Computed values

compound  space group  system  experiment  method  remark  V/N [A^3/atom]
MgPd3Zr2  No. 123  -  -  PET-OMat-S (machine-learned potential)  -  18.0
Ba2P  No. 139  -  -  rMS-RPBEl  -  36.8
CuHfNi  No. 107  -  -  DFT-r2SCAN  -  14.4
stannite Cu2MnSnSe4  I-42m  -  -  CHGNet 0.3.0 (machine-learned potential)  -  24.2
Ir6Zn3ZrAl2  Immm  +0.75% biaxial strain in the (100) plane  -  DFT-PBEsol  -  14.1
tetragonal PtS  -  -1.5% uniaxial strain along [100]  unstrained PtS (P42/mmc): volume = 18.36 Å³/atom (diffraction)  PBEsol0+SOC  -  18.0
Cs2NaZnF6  Fm-3m  at 8 GPa  -  OFR2  -  14.2
CaIn4La  No. 44  -2% uniaxial strain along [100]  -  BEEF-vdW  -  28.9
CuPN2  I-42d  +0.75% uniaxial strain along [110]  -  PET-OMat-S (machine-learned potential)  -  9.8
Pb4S3SnTe2  No. 44  -  -  DFT-r2SCAN  doubtful: the cells may differ in a second way, such as a distortion that only some of them made, so their differences needn't come from the stated change  29.6
YCuP  P-6m2  -  -  HISS  -  17.5
CsH2I  No. 59  -  -  DFT-r2SCAN  -  31.7